First-principles data

crystal  space group  case  functional  remark  result  observed
trigonal Ge7C  P3m1  -  DFT (LDA)  -  bulk modulus 85 GPa  -
monoclinic NbMn2NiO8  C2/c  -  DFT (r2SCAN)  -  largest spin moment on one atom 3.010 μB  -
Sr2Pd2Mg  C2/c  -  MACE-MPA-0 (machine-learned potential)  without LO-TO splitting  highest zone-center phonon 230 cm⁻¹  -
Ge2Si  I4/mmm  -  DFT (PBE)  -  density of states within about 0.2 eV of the Fermi level 0.469 states/eV per atom; mean Fermi velocity 10.81 10⁵ m/s; energy relative to the Pmn21 structure 414.1 meV/atom  -
WTiMo2Te8  Pm  +4.5% biaxial strain in the (010) plane  PBE+D3(BJ)  -  density of states within about 0.4 eV of the Fermi level 0.488 states/eV per atom; energy relative to the unstrained cell 27.07 meV/atom; mean in-plane stress, positive in tension 3.578 GPa  -
trigonal ordered Cd0.2Zn0.8S  P3m1  -1% biaxial strain in the (0001) plane  DFT (PBE)  -  hole mass (harmonic mean over directions) 0.640 m_e  -
orthorhombic ordered GaP0.375As0.625  Amm2  -  DFT (r2SCAN)  -  electron effective mass 0.08 electron masses  -
tetragonal Hf2ZrPb3O9  P4mm  -  DFT (PBE)  -  electron effective mass 0.31 electron masses  -
tetragonal In2CuLiTe4  I-4  -  PBE0+D4  -  theoretical smallest direct gap 1.993 eV  -
triclinic ordered W0.25Mo0.75N  P-1  -  SCAN  -  density of states within about 0.4 eV of the Fermi level 0.410 states/eV per atom  -
cubic AlLaO3  -  +3% uniaxial strain along [001]  DFT (r2SCAN)  -  theoretical band gap 3.34 eV  unstrained AlLaO3 (amorphous): band gap = 5.6 eV
ZnPbS2  Pmmn  -  DFT (LDA)  -  lowest optical phonon at the zone centre (negative if imaginary) -149.7 cm⁻¹  -
LuIn3  Pm-3m  -  PET-OMAD-S (machine-learned potential)  -  bulk modulus 62 GPa  -
monoclinic ordered Hf0.5Ti0.5MoC2  C2/m  -1% uniaxial strain along [010]  PBE+rVV10L  -  density of states within about 0.2 eV of the Fermi level 0.310 states/eV per atom  -
triclinic V2ZnP4O14  P-1  -  PBEsol+U  -  magnetic moment 0.19 μB per atom  -
cubic Hf2BiNaO6  Fm-3m  -  DFT (PBEsol)  -  formation energy -2.56 eV per atom  -
orthorhombic BN  Fmm2  -3% uniaxial strain along [010]  PBE0  -  theoretical smallest direct gap 6.654 eV  BN (hexagonal (layered), P63/mmc): smallest direct gap = 6.42 eV (film, 300 K, photocurrent excitation spectroscopy)
monoclinic Ga2NAs  Cm  -  vdW-DF-cx  -  density of states within about 0.4 eV of the Fermi level 0.085 states/eV per atom  -
cubic SnBaO3  Pm-3m  -  optB88-vdW  -  formation energy -2.56 eV per atom  -
monoclinic ordered Si0.5Ge0.5  Cm  -  r²SCAN+rVV10  -  hole mass (harmonic mean over directions) 0.155 m_e  -
cubic Co4NbW  F-43m  -  DFT (PBEsol)  -  density 11.92 g/cm³; mean distance to the nearest neighbour 2.458 Å; lattice constant a 6.586 Å; mean distance from the W site to its 16 nearest neighbours 2.760 Å  -
orthorhombic V2TiWSi4  Pmm2  -0.75% biaxial strain in the (100) plane  DFT (PBEsol)  -  lattice constant a 3.052 Å; lattice constant b 7.749 Å; lattice constant c 4.590 Å; density 6.821 g/cm³; mean distance to the nearest neighbour 2.519 Å; shortest distance from V to its first shell of neighbours 2.483 Å  -
tetragonal NbV3C4  P4/mmm  -  DFT (PBE)  -  volume 9.7 Å³ per atom  -
GaInAsSb  R3m  -  PET-MAD-S 1.6 (machine-learned potential)  without LO-TO splitting  highest zone-center phonon 239 cm⁻¹  -
tetragonal CrN  I4/mmm  +1% biaxial strain in the (001) plane, other dimensions held  DFT (LDA)  -  magnetic moment 0.00 μB per atom  -
PbZrO3  Amm2  +1% biaxial strain in the (001) plane  DFT (PBEsol)  -  energy relative to the unstrained cell 2.250 meV/atom; mean in-plane stress, positive in tension 2.548 GPa  -
B3 AlAs  -  at 4 GPa  PBEsol0  -  theoretical smallest direct gap 3.628 eV  AlAs (zincblende, F-43m) at ambient pressure: smallest direct gap = 3.14 eV (300 K, transmission)
CoNiSi4  C2/m  -3.6% uniaxial strain along [100], other dimensions held  DFT (PBEsol)  -  mean distance to the nearest neighbour 2.255 Å; shortest distance from Ni to its first shell of neighbours 2.258 Å; longest distance from Ni to its first shell of neighbours 2.316 Å  -
InCuO  Cmme  at 15 GPa  DFT (PBEsol)  -  lattice constant a 5.925 Å; lattice constant b 8.823 Å; lattice constant c 3.042 Å; density 8.116 g/cm³; mean distance to the nearest neighbour 1.977 Å  -
rhombohedral Nb3CN2  R32  -  MACE-MPA-0 (machine-learned potential)  -  shear modulus (Hill average) 123.1 GPa; Young's modulus (Hill average) 329.6 GPa; elastic constant C11 539.1 GPa; elastic constant C12 243.2 GPa; elastic constant C13 203.4 GPa; elastic constant C33 694.2 GPa  -
rhombohedral AgLi4F5  R-3m  -  PET-MAD-S 1.6 (machine-learned potential)  -  volume 9.2 Å³ per atom  -
trigonal ordered PtSe1.5Te0.5  P3m1  -  optB86b-vdW  -  density of states within about 0.2 eV of the Fermi level 0.523 states/eV per atom  -